triclinic La3Y5O12 [No. 1] was studied in DFT (r2SCAN), where its band gap pressure coefficient equals 9.4 meV/GPa, its calculated change in band gap per unit volumetric strain equals -1.26 eV, its calculated direct band gap deformation potential ∂Eg,dir/∂ln V equals -2.39 eV and its inverse volume compressibility equals 134 GPa.

Within DFT (r2SCAN), orthorhombic Ba2MnTe3 [No. 63] is found to have a mean Mn spin moment together with the spin it induces in its surroundings of 4.93 Bohr magnetons.

Within hybrid DFT (HSE06), orthorhombic Ag5SbSe4 [No. 71] is found to have a calculated bandgap energy of 0.14 eV.

triclinic KH2ICl8 [No. 2] was studied in r²SCAN+rVV10, where its E_form equals -0.75 eV per atom.

monoclinic ordered La2Sn0.5Ge0.5Te [No. 10] was studied in hybrid DFT (HSE06), where its calculated bandgap energy equals 0.00 eV.

orthorhombic Ru2Ge3 [No. 60] was studied in DFT (r2SCAN), where its atomic volume equals 15.2 Å^3/atom. As measured, it has a volume of 15.11 Å³/atom (diffraction).

Within DFT (r2SCAN), monoclinic CrNiPd3 [No. 15] is found to have a mean Bader atomic volume of chromium of 10.5 Å^3, a mean Bader atomic volume of nickel of 11.7 Å^3 and a mean Bader atomic volume of palladium of 16.0 Å^3.

Within DFT (r2SCAN), Ru4Zn3 [I4/mmm] is found to have an atomic volume of 13.6 Å^3/atom.